Computed values

Nb(110) surface, 18.7 Å thick layer by DFT-PBE -> surface energy σ 2.07 J/m²; vs experiment: Nb (Im-3m): mean surface energy 2.1 J/m² (high temperature, near melting point)
MgSSeZn(11-20) surface (P3m1, trigonal), 6.0 Å thick layer by PET-MAD-S 1.6 (machine-learned potential) -> surface energy σ 0.46 J/m²
NbC (P63/mmc) by PET-MAD-S 1.6 (machine-learned potential) -> volume 11.4 Å3/atom; vs experiment: NbC (Fm-3m): volume 11.16 Å³/atom (diffraction)
Ge4SiSn (Imm2, orthorhombic) by PET-OMat-S (machine-learned potential) -> G_VRH 37.03 GPa, Hill Young's modulus E_H 90.43 GPa, ν (Hill average) 0.221, Vickers hardness H_V from an empirical formula 5.591 GPa, v_L (polycrystal) 4.644 km s⁻¹, shear sound speed (polycrystalline) 2.779 km s⁻¹
BiBr6Sb (C2, monoclinic) by PET-MAD-S 1.6+D3(BJ) (machine-learned potential) -> bulk modulus B 13 GPa
As2GaIn3Sb2 (Pm, monoclinic) by DFT-r2SCAN -> cell length a 6.212 angstrom, b-axis length 5.597 angstrom, c 6.435 angstrom, interaxial angle β in the conventional cell 118.4 degrees
Hg2SSe (P3m1, trigonal) by DFT-PBEsol -> volume 27.3 Å3/atom
ScZnInO4 (R3m), (11-20) surface, 5.2 Å film by DFT-PBE -> mean nearest-neighbor separation 1.984 angstrom, height difference between the highest and lowest nuclei in the film 3.569 angstrom, minimum nearest-neighbour distance 1.895 angstrom
N2TaW(11-20) surface (P-6m2, hexagonal), 8.7 Å thick layer by DFT-r2SCAN -> vacuum work function 4.63 eV
GaAl3PSb2As (Pm), Ge substituting for Sb (next to 4 Al), 1 in 8 by DFT-r2SCAN (remark: doubtful) -> ΔE_sub 0.97 eV
C2PdRb2 (P-3m1, trigonal) by DFT-PBE -> cell length a 5.466 angstrom, c 5.288 angstrom, mass density 3.657 g/cm^3, mean nearest-neighbor separation 2.191 angstrom, mean interatomic distance between palladium and its 2 nearest neighbouring atoms 2.007 angstrom; vs experiment: a = 5.358, c = 5.289 Å (diffraction)
GaSb2Sc (R-3m, rhombohedral), Zn-for-Ga substitution, 25% Zn substitution by DFT-PBEsol -> electronic DOS in a window of about ±0.4 eV centered on the Fermi energy 0.653 states/eV per atom
GaIn2P3 (I-4m2, tetragonal), -1% biaxial strain in the (001) plane, indexed on the ordered cell by DFT-PBEsol -> cell length a 4.005 angstrom, c 17.45 angstrom
IrMn3 (P63/mmc, hexagonal) by DFT-PBE -> electronic DOS in a window of about ±0.2 eV centered on the Fermi energy 1.071 states/eV per atom
La2TiMoN4 (P-6m2), neutral C interstitial, 32-atom cell, from the pure elements by DFT (LDA) (remark: doubtful: it includes the strain energy of another functional's geometry) -> formation energy E_f 2.99 eV
SrAg4PbO4 (C2), N substituting for O (3-fold site), 1 in 12 by r2SCAN+rVV10 -> net magnetic moment of the simulation cell (spin only) 1 μ_B, max. atomic spin moment m_s 0.536 μ_B